Calculated properties

IrTeBr (P-3m1, No. 164)
functional: hybrid DFT (HSE06)
theoretical least direct gap: 2.16 eV

CsNaRe2O8 (P-3m1, No. 164)
functional: hybrid DFT (HSE06)
theoretical least direct gap: 6.05 eV

Ca2Mg3N4 (P63/mmc)
functional: DFT (r2SCAN)
theoretical least direct gap: 1.46 eV

PtGeS (P2_13, No. 198)
functional: DFT-PBE
theoretical least direct gap: 1.31 eV

ordered Ga1.5Al0.5O3 (Cm, No. 8)
functional: hybrid DFT (HSE06)
theoretical least direct gap: 4.65 eV
measured: Ga1.5Al0.5O3 (alloy, monoclinic beta, C2/m): band gap 5.15 eV (film, XPS energy loss onset)

KCoMn2O6 (Cmcm, No. 63)
functional: r2SCAN+U
theoretical least direct gap: 2.69 eV

Na2AgAuS2 (Ibam, No. 72)
functional: DFT-PBEsol
theoretical least direct gap: 2.19 eV

NaTmO2 (C2/c, No. 15)
functional: hybrid DFT (HSE06)
remark: 4f levels left out
theoretical least direct gap: 6.09 eV

Na4Sr2O(PO4)2 (I4/mmm, No. 139)
functional: hybrid DFT (HSE06)
theoretical least direct gap: 5.43 eV

AlB4O6N (F-43m, No. 216)
functional: hybrid DFT (HSE06)
theoretical least direct gap: 8.90 eV

PbThCl8 (Cm, No. 8)
functional: hybrid DFT (HSE06)
theoretical least direct gap: 4.22 eV

ordered Hg0.5Cd0.5Se (I-42d, No. 122), spin-paired calculation
functional: r2SCAN+rVV10
theoretical least direct gap: 0.64 eV

Cs2TiVCl6 (P-3m1, No. 164)
functional: r2SCAN+U+rVV10
theoretical least direct gap: 1.96 eV

cubic double perovskite Ba2ZnUO6
functional: hybrid DFT (HSE06)
theoretical least direct gap: 3.62 eV

Eu2ScSbO6 (C2/m, No. 12)
functional: DFT (r2SCAN)
theoretical least direct gap: 0.25 eV

WF5 (C2/c, No. 15)
functional: r2SCAN+U+rVV10
theoretical least direct gap: 1.80 eV

BaAl2As2O7 (R32)
functional: DFT (r2SCAN)
theoretical least direct gap: 4.86 eV

RbAg2As (P4/nmm)
functional: DFT (r2SCAN)
theoretical least direct gap: 1.19 eV

KBePO4 (Pna2_1, No. 33)
functional: r2SCAN0
theoretical least direct gap: 8.35 eV
density: 2.76 g/cm³
energy above competing phases: -90 meV/atom

Li2AgAsSe4 (I-42m, No. 121)
functional: hybrid DFT (HSE06)
theoretical least direct gap: 1.99 eV

tetragonal BiCoO3
functional: hybrid DFT (HSE06)
theoretical least direct gap: 3.32 eV

Tl2TeCl6 (Fm-3m, No. 225)
functional: hybrid DFT (HSE06)
theoretical least direct gap: 3.36 eV

Ba2EuSbO6 (Fm-3m)
functional: DFT (r2SCAN)
theoretical least direct gap: 0.53 eV

HfBr4 (P2/c, No. 13)
functional: HSEsol
theoretical least direct gap: 4.44 eV
density: 4.71 g/cm³
measured: HfBr4 (cubic, Pa-3): density 4.9 g/cm³ (298 K)

NaRhSi2O6 (C2/c)
functional: hybrid DFT (HSE06)
theoretical least direct gap: 3.85 eV

Cs2LiScCl6 (Fm-3m)
functional: hybrid DFT (HSE06)
theoretical least direct gap: 5.38 eV

ZrTaN3 (R3c)
functional: hybrid DFT (HSE06)
theoretical least direct gap: 2.64 eV

Na2Fe5F12 (P-1, No. 2)
functional: r2SCAN+U
theoretical least direct gap: 3.07 eV

PbSbF9 (C2/c, No. 15)
functional: hybrid DFT (HSE06)
theoretical least direct gap: 4.38 eV

LuSeCl (P2_1/c, No. 14)
functional: DFT-PBE
theoretical least direct gap: 2.39 eV

Cr4Si3F24 (R-3, No. 148)
functional: r2SCAN+U+rVV10
theoretical least direct gap: 3.76 eV

Sb2TeSe2 (Pm, No. 6)
functional: hybrid DFT (HSE06)
theoretical least direct gap: 0.98 eV